DFT results

Calculations on a neutral vacant Ge site (Va_{Ge}) (3-fold site) in C3Ge2Si4Sn in P3m1 (supercell of 30 atoms) with optB88-vdW yield a DOS within ~0.4 eV of EF of 0.144 states/eV per atom.
With LDA, we obtain for a neutral vacant Si site (Va_{Si}) (site 4 of 7) in C3Ge4Si7 in R3m (supercell of 42 atoms) a DOS within ~0.4 eV of EF of 0.155 states/eV per atom.
Calculations on Mo2N3Zr(010) surface in Cmc21 (7.5 Å thick layer) with r2SCAN yield a work function Φ of 4.06 eV.
Calculations on ordered Ga0.5Al0.5P0.5As0.5 in R3m with r2SCAN+D3(BJ) yield a calculated widest DOS gap near the Fermi level EF of 1.643 eV and a calculated energy separation between the highest filled and lowest empty states of 1.643 eV.
With WC, we obtain for ordered Cs0.25K0.25Na0.5 in P4/mmm a DOS within ~0.4 eV of EF of 0.680 states/eV per atom.
When undoped MgSiN2 (Pna21) is measured, the band gap is 5.6 eV (X-ray emission and absorption). With PBE0+D4, we obtain for a neutral native Mg interstitial (Mg_{i}) in β-NaFeO2-type magnesium silicon nitride (supercell of 32 atoms) a calculated widest DOS gap near the Fermi level EF of 2.901 eV and a calculated energy separation between the highest filled and lowest empty states of 2.416 eV.
With LDA, we obtain for CdPbTe2(11-20) surface in R-3m (6.5 Å thick layer) an average nearest-neighbor distance of 2.891 Å, a z_max − z_min of the slab's atomic positions of 4.537 Å and a shortest interatomic distance d_min of 2.774 Å.
Calculations on the (11-20) surface plane of BaGeF6 (barium fluorogermanate) in R-3m (7.5 Å thick layer) with PBE yield a calculated direct band gap of 5.732 eV.
Calculations on BrMoS(001) surface in F-43m (5.0 Å thick layer) with PET-OMat-S (machine-learned potential) yield a specific surface energy of 0.24 J/m2.
Calculations on Fe5Ni4Pt in Pmmm with MACE-MPA-0 (machine-learned potential) yield a VRH shear modulus G of 83.08 GPa, an E_VRH of 216.6 GPa, a polycrystalline Poisson's ratio ν (Hill average) of 0.304, an aggregate compressional wave velocity VP of 5.482 km s⁻¹, an isotropic aggregate VS of 2.910 km s⁻¹ and a Debye temperature from elastic constants of 422.9 K.
With PBEsol, we obtain for a neutral vacant Ba site (Va_{Ba}) in AsBaFZn in P4/nmm (32-atom supercell, elemental reference states) (remark: doubtful) a formation energy of 5.23 eV.
Calculations on NbO4Ti(100) surface in I-4m2 (3.9 Å thick layer) with HSE03 yield a calculated Eg of 0.00 eV.
With optB88-vdW, we obtain for a neutral vacant O site (Va_{O}) (site 3 of 3) in ordered Zr0.25Ti0.75O2 in C222 (36-atom supercell, elemental reference states) (remark: doubtful: it includes the strain energy of another functional's geometry) a formation energy of 5.80 eV.
With PBE+D3(BJ), we obtain for Cl substituting for S (site 2 of 4) in ZrSnS4 in P-3m1 (1 in 24) a lattice parameter a of 3.659 Å, a lattice parameter c of 23.08 Å, a doped-site bond distance d_avg, averaged over the 3 nearest neighbours of 2.751 Å and a volume change per atom of 0.743 %.
Calculations on a neutral O interstitial defect (O_{i}) in V2H (divanadium hydride) in I41/amd (24-atom host supercell, V-rich regime) with PBEsol yield a formation energy of -2.88 eV.
Calculations on the (11-20) surface of Ga2AlPAs2 in P3m1 (5.9 Å film) with HSE06@PBE yield a calculated Eg of 0.91 eV.
As measured, C2K2Pt (P-3m1) has a = 5.094, c = 5.227 Å (4 K, neutron powder diffraction). Calculations on C2K2Pt in P-3m1 with r2SCAN yield a lattice parameter a of 5.134 Å, a lattice parameter c of 5.198 Å, a density of 4.161 g/cm³, an average nearest-neighbor distance of 2.103 Å and a shortest interatomic distance d_min of 1.267 Å.
With PBE, we obtain for C3GePb2Si2 in Fmm2 (remark: doubtful: it includes the strain energy of another functional's geometry) a mixing energy relative to PbSiGe2 and PbSiC2 in the P-4m2 structure of 148.3 meV atom⁻¹.
Calculations on a neutral Ge antisite on the Ti site (Ge_{Ti}) in GeSiTi in C2/c (36-atom supercell, elemental reference states) with LDA (remark: doubtful: it includes the strain energy of another functional's geometry) yield a formation energy of 4.02 eV.
Calculations on Mg substituting for Na in NaCaHSiO4 in P21 (1 in 4) with PBE yield a calculated widest DOS gap near the Fermi level EF of 4.227 eV and a calculated energy separation between the highest filled and lowest empty states of 0.000 eV.
With LDA, we obtain for epsilon-Ag3Sn(100) surface in Pmmn (9.5 Å thick layer) a work function Φ of 4.76 eV.
With WC, we obtain for Cl substituting for N in Al6C3N2 in R-3m (1 in 6) (remark: doubtful: the moment doesn't fit the electron count, so bands are partly filled on this k-mesh) a net μ_spin per cell of 0.998 μB and a largest on-site spin moment of 0.032 μB.
Calculations on a 2D slab of Ge5P6Si with PBEsol (remark: doubtful: it includes the strain energy of another functional's geometry) yield an E_mix (reference: GeP and SiP sheets of the same type) of 1.242 meV atom⁻¹.
With PBEsol, we obtain for the (010) surface of orthorhombic ZnSb in Pbca (3.8 Å film) an E_vac − E_CBM of 3.72 eV.